First-principles data

| crystal | symmetry | case | functional | remark | highest optical phonon frequency at Γ [1/cm] | expt. |
|---|---|---|---|---|---|---|
| CsLiI2 | P4/nmm | - | GAM | without LO-TO splitting | 322 | - |
| Ga4NP2As | I-42m | - | HSE | without LO-TO splitting | 555 | - |
| cadmium(II) sulfide (CdS) | R3m | +2.25% equibiaxial strain in (0001) | Stillinger-Weber (force field) | without LO-TO splitting | 372 | CdS (F-43m): highest zone-centre phonon 246 cm⁻¹ (film, 4.1 nm, 100 K, in situ resonant Raman) |
| CsCl-type PdCu | - | -1.5% biaxial (111) strain at constant perpendicular cell length | PET-OMAD-S (machine-learned potential) | without LO-TO splitting | 242 | - |
| GaAlN2 | Cm | +2.25% uniaxial strain along [100], other dimensions held | GGA-PBEsol | without LO-TO splitting | 681 | - |
| Ti3Zn2Sn | P4/mmm | in the Ti3Zn2Ga lattice | GGA-PBEsol | without LO-TO splitting | 280 | - |
| Ga4PAsSb2 | Amm2 | - | PET-OMAD-S (machine-learned potential) | without LO-TO splitting | 314 | - |
| CsZnTlF4 | I4mm | +3% uniaxial strain along [001], other dimensions held | r²SCAN | without LO-TO splitting | 395 | - |
| PtSe | R3m | - | GGA-PBEsol | without LO-TO splitting | 240 | - |
| La2FeAlO6 | I4/m | +3% biaxial (001) strain at constant perpendicular cell length | r²SCAN | not the ground state; without LO-TO splitting | 684 | - |
| Hg3ZnS2Te2 | Pmm2 | +2.4% biaxial (001) strain at constant perpendicular cell length | GGA-PBEsol | without LO-TO splitting | 234 | - |
| Mg3STe2 | Imm2 | - | GGA-PBEsol | without LO-TO splitting | 325 | - |
| LaRu2SiAs | I4mm | -0.5% equibiaxial strain in (001) | GGA-PBEsol | without LO-TO splitting | 383 | - |
| Fr2Cs6Te3Se | Fmm2 | - | r²SCAN | without LO-TO splitting | 86 | - |
| Cs2AgRhCl6 | P-3m1 | -1% equibiaxial strain in (10-10) | r²SCAN | without LO-TO splitting | 298 | - |
| Al4As3Bi | P-43m | on the lattice of Ga4As3Bi | GAM | without LO-TO splitting | 352 | - |
| BaIrRhO6 | P312 | - | GGA-PBEsol | without LO-TO splitting | 679 | - |
| TiPt6Pd | P4/mmm | +2% biaxial (001) strain at constant perpendicular cell length | MACE-MPA-0 (machine-learned potential) | without LO-TO splitting | 167 | - |
| CsCaAt3 | P63/mmc | - | GGA-PBEsol | without LO-TO splitting | 228 | - |
| hexagonal WC | P-6m2 | -3% biaxial strain in the (11-20) plane | HSE | without LO-TO splitting | 700 | - |
| Ti2BN | Cmcm | - | GGA-PBEsol | without LO-TO splitting | 843 | - |
| BaAu | P63/mmc | - | GGA-PBEsol | without LO-TO splitting | 144 | - |
| Cs2RbTlCl4 | I4/mmm | +1% [001] uniaxial strain | GGA-PBEsol | without LO-TO splitting | 135 | - |
| Sc2Ni2Ga | Immm | in the Sc2Ni2Si lattice | PET-OMat-S (machine-learned potential) | without LO-TO splitting | 296 | - |